DFT results

Task: estimate the HSE06 result for Hf5Si (space group R32, No. 155).
Answer: calculated band gap Eg 0.00 eV

Experiment gives IrO2 (P42/mnm) a band gap of 0 eV (rutile, metallic, no gap).
Q: What does optB86b-vdW give for rutile IrO2?
A: The calculated band gap Eg is 0.00 eV.

Q: What does OFR2 give for Ca2SrSe3 (space group P-3m1, No. 164)?
A: The hole eff. mass (directional harmonic avg.) is 0.430 m₀.

Q: What does GFN1-xTB (tight binding) give for ordered AlP0.75As0.25 (space group Pmm2, No. 25)?
A: The volume is 21.4 Å³ per atom.

Task: estimate the LDA result for MoZr5Si4 (space group P4/m, No. 83).
Answer: volume 17.2 Å³ per atom

Task: estimate the r2SCAN result for Ni3FePdCr (space group R3m, No. 160) (remark: not the ground state).
Answer: DOS within ~0.4 eV of EF 1.167 states/eV per atom, spin polarisation in the vicinity of the Fermi level -10.51 %, highest Gamma-point phonon wavenumber of the calculated cell 381.8 1/cm, largest atomic spin magnetic moment 3.423 Bohr magnetons and mixing energy relative to CrPdNi4 and CrPdFe4 in the F-43m structure -61.47 meV per atom

Task: estimate the r2SCAN result for Ag4PdSr (space group P-6m2, No. 187) (-3% biaxial strain in (10-10), no Poisson relaxation).
Answer: nearest-neighbor distance averaged over all atoms 2.796 Å, distance from strontium to the closest atom in its first coordination shell 3.164 Å and maximum distance from Sr to its first-shell neighbors 3.568 Å

Q: What does r2SCAN give for Y3As2Bi (space group P-3m1, No. 164) (ε_biax = -1.6% in the (0001) plane)?
A: The lowest Γ-point phonon frequency excluding acoustic modes (imaginary reported as negative) is 83.67 1/cm.

Q: What does r2SCAN+rVV10 give for CrSeTe (space group P3m1, No. 156)?
A: The volume is 23.3 Å³ per atom.

Q: What does HSE06 give for Ga2Sr3As4 (space group C2/m, No. 12) (fixed Sr3In2As4 cell) (remark: doubtful)?
A: The calculated band gap Eg is 0.47 eV.

Task: estimate the SevenNet-0 (machine-learned potential) result for Ta2TiN3 (space group Amm2).
Answer: bulk elastic modulus 319 GPa

Task: estimate the SevenNet-l3i5+D3(BJ) (machine-learned potential) result for GaYCO (space group R-3m, No. 166).
Answer: bulk elastic modulus 149 GPa

Task: estimate the OFR2 result for Zn3RuPt2Zr3 (space group P-62m, No. 189) (remark: doubtful: it includes the strain energy of another functional's geometry).
Answer: ΔHf -0.69 eV/atom

Task: estimate the r2SCAN result for ZnSrBaSb2 (space group Cmc21, No. 36).
Answer: calculated band gap Eg 0.58 eV

When HgS (P3221) is measured, the volume is 23.55 Å³/atom (diffraction).
Task: estimate the r2SCAN+D3(BJ) result for cinnabar (HgS) (space group P3221).
Answer: volume 24.1 Å³ per atom

Q: What does r2SCAN give for ordered Ga0.4Al0.6As (space group Cm, No. 8) (P = 4 GPa) (remark: without LO-TO splitting)?
A: The highest optical phonon frequency at Γ is 392 1/cm.

Q: What does LDA give for Zn2Si (space group Fm-3m, No. 225)?
A: The second-order elastic constant C44 is 29.66 GPa, the Poisson's ratio (Hill) is 0.380, the aggregate compressional wave velocity VP is 4.671 km s⁻¹, the shear sound speed (polycrystalline) is 2.053 km s⁻¹ and the elastic Debye temperature θD is 274.1 K.

Q: What does TPSS give for ordered Na0.5Li0.5Se (space group P-6m2, No. 187)?
A: The calculated band gap Eg is 0.00 eV.

Q: What does HSE06+D3(BJ) give for TiMo3S4Te4 (space group P3m1) (-1% uniaxial strain along [11-20])?
A: The volume is 19.9 Å³ per atom.

Task: estimate the r2SCAN result for ZnMg5O6 (space group P-4m2, No. 115) (P = 3 GPa).
Answer: ΔV/V0 -2.635 %

Q: What does LDA give for Al9Ni2Ti (space group P-1, No. 2)?
A: The ΔHf is -0.24 eV/atom.

In experiments on Zr2Se (Pnnm), the volume is 19.98 Å³/atom (diffraction).
Q: What does CHGNet 0.3.0 (machine-learned potential) give for Zr2Se (space group P63/mmc, No. 194)?
A: The volume is 21.4 Å³ per atom.

Task: estimate the PBEsol result for Al3ZnSc2 (space group R-3m, No. 166) (ε_biax = -0.75% in the (0001) plane).
Answer: lowest Γ-point phonon frequency excluding acoustic modes (imaginary reported as negative) 122.7 1/cm

Experiment gives NaN3 (R-3m) a refractive index of 1.38 (in the basal plane).
Task: estimate the G0W0+BSE result for α-NaN3.
Answer: binding energy of the first direct exciton 3.765 eV, lowest dipole-allowed exciton energy 7.479 eV and refractive index at 589 nm including excitonic effects 1.590